Within DFT-r2SCAN, a (010)-oriented orthorhombic Li₂Nd₃In₄ surface (Amm2, #38) is found to have a surface energy of 0.9 J/m².
Within DFT-r2SCAN, the (112) surface of LiScF4 (I41/a) is found to have an ionization potential of 9.2 eV.
tetragonal Cs₂VP₄O₁₃ (I4mm, #107) was studied in r2SCAN+U (remark: the magnetic order is undecided), where its net moment equals 0.1 μB per atom.
Within the RPA on the rivals' mixture (on r2SCAN's orbitals), orthorhombic YMoC₂ (Pnma, #62) is found to have an energy above the rivals' mixture by the RPA of 26 meV per atom.
Within r2SCAN+rVV10, ZrSbSe (Immm) is found to have a computed band gap of 0.0 eV.
YCo2GaC (Cmcm) was studied in DFT-PBEsol, where its shear modulus equals 73 GPa and its Young's modulus equals 190 GPa.
Within DFT-r2SCAN, V2CrCo3Ga2 (Pn-3m) is found to have an energy of formation of -0.3 eV per atom.
Within DFT-r2SCAN, orthorhombic Rb₂Au₅In₃ (Ibam, #72) is found to have a density of 9.52 g/cm³, an energy above competing phases of 47 meV/atom, a cohesive energy of 2.89 eV/atom and a states at Fermi level of 0.32 per eV per atom.
Within DFT-r2SCAN, fcc lanthanum (ISPIN = 1) is found to have a volume of 37 Å³ per atom. In experiments on La (Fm-3m), the volume is 37.30 Å³/atom (diffraction).
Within optB86b-vdW, tetragonal GaOF (P4₁2₁2, #92) is found to have a computed band gap of 2.8 eV.
Within DFT-r2SCAN, a (001)-oriented layered perovskite distrontium ruthenate surface is found to have a surface energy of 0.8 J/m².
Within DFT-r2SCAN, a (011̄2)-oriented rhombohedral Zr₂IrAl₃ surface (R3̄m, #166) is found to have a surface energy of 2.1 J/m².
rhombohedral Zr₂Cu₂Be₁₅ (R3̄m, #166) was studied in DFT-r2SCAN, where its bulk modulus equals 135 GPa.
Within DFT-r2SCAN, a (101̄)-oriented monoclinic BaPd₃P₂ surface (C2/m, #12) is found to have a work function of 2.7 eV.
Within DFT-r2SCAN, monoclinic KLiCdO₂ (C2/m, #12) is found to have a density of 4.15 g/cm³ and a cohesive energy of 3.33 eV/atom.
Within r2SCAN+rVV10, monoclinic silver titanate (C2/c, #15) is found to have a computed band gap of 1.5 eV.